When PbSn2O3 in P21/m is calculated with PBE+D3(BJ) (remark: doubtful: it includes the strain energy of another functional's geometry), the enthalpy of formation is -1.28 eV/atom.

We ran PBE on Zr$_{3}$GeO$_{8}$ in Immm (-2% [010] uniaxial strain) and found that its total energy per atom referenced to zero strain is 5.982 meV per atom and its stress along the uniaxial loading direction (positive for tension) is -7.584 GPa.

When Sc$_{2}$In$_{2}$AlN$_{5}$ in R3m is calculated with PBEsol, the lattice constant a is 3.163 Å, the cell length c is 38.68 Å, the ρ is 6.192 g cm⁻³ and the average nearest-neighbour interatomic distance is 2.214 Å.

We ran LDA on PtLiSi in F-43m and found that its volume per atom is 14.9 Å3/atom.

We ran PBE+U on Lu2Ni2O5 in Pbam and found that its lattice constant a is 6.016 Å, its b lattice parameter is 8.736 Å and its cell length c is 3.816 Å.

We ran PBEsol on pyrite-type CdS$_{2}$ in Pa-3 and found that its lowest zone-center optical phonon frequency (negative if imaginary) is 48.30 cm⁻¹.

When MgAg$_{2}$ in Immm (-2.25% [001] uniaxial strain) is calculated with r²SCAN, the volume per atom is 17.6 Å3/atom.

We ran PBEsol on ordered In$_{0.25}$Ga$_{0.75}$Sb in P3m1 (remark: doubtful) and found that its G$_{H}$ is 25.05 GPa, its Hill-averaged Young's modulus is 64.04 GPa, its elastic stiffness constant C$_{11}$ is 82.19 GPa, its elastic stiffness constant C$_{12}$ is 35.66 GPa, its elastic stiffness constant C$_{13}$ is 23.61 GPa and its elastic stiffness constant C$_{33}$ is 103.3 GPa.

We ran LDA on TiTaNbC$_{3}$ in P3m1 and found that its ρ is 9.439 g cm⁻³, its average nearest-neighbour interatomic distance is 2.180 Å, its lattice constant a is 3.100 Å, its cell length c is 7.563 Å and its mean distance between the titanium site and the 6 closest atoms is 2.166 Å.

We ran PBEsol on Fe$_{3}$Co$_{8}$Pd in P2/m (+2% biaxial (010) strain at constant perpendicular cell length) and found that its average nearest-neighbour interatomic distance is 2.481 Å, its shortest bond length from Pd to its first coordination sphere is 2.551 Å and its longest Pd bond length in the first coordination shell is 2.604 Å.

When Gd$_{2}$Cu$_{9}$Mn$_{3}$P$_{7}$ in Pm is calculated with PBE+U, the volume per atom is 14.3 Å3/atom. As measured, Gd2Cu9Mn3P7 (P-6) has a volume of 14.43 Å³/atom (173 K, diffraction).

When NaMg4LaSb4 in P2/m is calculated with PET-OMat-S+D3(BJ) (machine-learned potential), the lowest zone-center optical phonon frequency (negative if imaginary) is 59.52 cm⁻¹.